Computed values

compound  space group  case  theory  remark  result  experiment
Ir4GeSi3  Pm  -  DFT-PBE  -  DOS near EF (about ±0.2 eV) 0.482 states/eV per atom  -
CoPtB  Fmmm  -  WC  -  DOS near EF (about ±0.2 eV) 0.975 states/eV per atom; DOS spin polarization near EF -52.05 %; maximum spin magnetic moment on a single atom 1.071 μ_B  -
Li2PbSiO4  Pmmm  -  PBE+D3(BJ)  -  DOS near EF (about ±0.2 eV) 0.077 states/eV per atom  -
CoAl3  R-3m  -  DFT-r2SCAN  -  DOS near EF (about ±0.2 eV) 0.376 states/eV per atom; average band velocity magnitude at EF 6.273 10⁵ m/s; DOS spin polarization near EF -32.76 %; maximum spin magnetic moment on a single atom 1.039 μ_B  -
AgCdSb3  I4mm  -  DFT-PBE  doubtful  DOS near EF (about ±0.2 eV) 0.459 states/eV per atom  -
C54-TiSi2  -  -  DFT-PBEsol  -  DOS near EF (about ±0.2 eV) 0.373 states/eV per atom  -
Rb2CdHfSe4  P-6m2  +0.75% biaxial strain parallel to (0001)  DFT-PBE  doubtful  DOS near EF (about ±0.2 eV) 0.559 states/eV per atom  -
delta′-Ti2N  -  -1% biaxial strain parallel to (100)  DFT-PBE  -  DOS near EF (about ±0.2 eV) 0.437 states/eV per atom; strain-induced change in total energy 2.958 meV per atom; mean biaxial stress (tension positive) -3.676 GPa  -
Hf2CoPt3Si4  P-4m2  +4.5% biaxial strain in the (001) plane  LAK  -  DOS near EF (about ±0.2 eV) 0.430 states/eV per atom; DOS spin polarization near EF -3.63 %; maximum spin magnetic moment on a single atom 1.548 μ_B  -
RuMoN2  R-3m  under an applied pressure of 8 GPa  WC  -  DOS near EF (about ±0.2 eV) 0.664 states/eV per atom; average band velocity magnitude at EF 4.793 10⁵ m/s  -
GeSnSe4  P-3m1  -  PBE+D3(BJ)  doubtful  DOS near EF (about ±0.2 eV) 0.182 states/eV per atom  -
HfSnS4  Cmmm  -  DFT-PBE  -  DOS near EF (about ±0.2 eV) 0.105 states/eV per atom  -
FeCoPtNi  Pmmm  -1.5% uniaxial strain along [010], other dimensions held  DFT-PBEsol  doubtful: the k-mesh, or the interpolation on it, may be too coarse  DOS near EF (about ±0.2 eV) 0.726 states/eV per atom; average band velocity magnitude at EF 3.670 10⁵ m/s; DOS spin polarization near EF -35.35 %  -
Cd2AsH  P4/mmm  -  DFT-PBE  -  DOS near EF (about ±0.2 eV) 0.234 states/eV per atom; average band velocity magnitude at EF 7.757 10⁵ m/s; polycrystalline shear modulus in the Voigt-Reuss-Hill approximation 11.70 GPa; polycrystalline Young's modulus (Hill) 32.95 GPa; C11 73.37 GPa; C12 69.27 GPa  -
CdSnO2  P4/mmm  at the lattice parameters of CdZnO2  revTPSS  -  DOS near EF (about ±0.2 eV) 0.162 states/eV per atom; average band velocity magnitude at EF 5.833 10⁵ m/s  -
WN  P63mc  -  SCAN  -  DOS near EF (about ±0.2 eV) 0.643 states/eV per atom; average band velocity magnitude at EF 4.263 10⁵ m/s  -
CoCu2Al  R-3m  -  DFT-PBE  -  DOS near EF (about ±0.2 eV) 0.623 states/eV per atom; average band velocity magnitude at EF 3.839 10⁵ m/s; DOS spin polarization near EF -40.68 %; maximum spin magnetic moment on a single atom 1.723 μ_B  -
WIn2B2  Imm2  +1.12% shear strain between [100] and [010]  DFT-PBEsol  -  DOS near EF (about ±0.2 eV) 0.325 states/eV per atom; strain-induced change in total energy 0.335 meV per atom; τ 0.616 GPa  -
PtCuAl4  I422  -  DFT (LDA)  -  DOS near EF (about ±0.2 eV) 0.388 states/eV per atom  -
PtSb4  Ccce  on the lattice of PtPb4  DFT (LDA)  -  DOS near EF (about ±0.2 eV) 0.588 states/eV per atom  -
ZrN  Fm-3m  on the lattice of NbN  DFT-PBE  -  DOS near EF (about ±0.2 eV) 0.298 states/eV per atom; average band velocity magnitude at EF 11.03 10⁵ m/s; polycrystalline shear modulus in the Voigt-Reuss-Hill approximation 196.3 GPa; polycrystalline Young's modulus (Hill) 506.9 GPa; C11 889.1 GPa; C12 161.6 GPa  unstrained ZrN (Fm-3m): C12 = 88 GPa (295 K, neutron scattering); unstrained ZrN (cubic rocksalt, Fm-3m): shear modulus = 157 GPa; unstrained ZrN (fcc, Fm-3m): Young's modulus = 510 GPa; unstrained ZrN (rock salt, Fm-3m): C11 = 471 GPa
beta-MoGe2  I4/mmm  +0.5% biaxial strain in the (001) plane  DFT-PBEsol  -  DOS near EF (about ±0.2 eV) 0.226 states/eV per atom; average band velocity magnitude at EF 3.954 10⁵ m/s; strain-induced change in total energy 0.848 meV per atom; mean biaxial stress (tension positive) 1.999 GPa  -
CoSn2  I4/mcm  (001) biaxial strain, ε∥ = +3%, ε⊥ = 0  revPBE  -  DOS near EF (about ±0.2 eV) 0.520 states/eV per atom  -
rock-salt HfN  Fm-3m  +1.2% biaxial strain in the (001) plane  DFT-PBEsol  -  DOS near EF (about ±0.2 eV) 0.303 states/eV per atom; average band velocity magnitude at EF 10.84 10⁵ m/s; strain-induced change in total energy 6.674 meV per atom; mean biaxial stress (tension positive) 7.871 GPa  -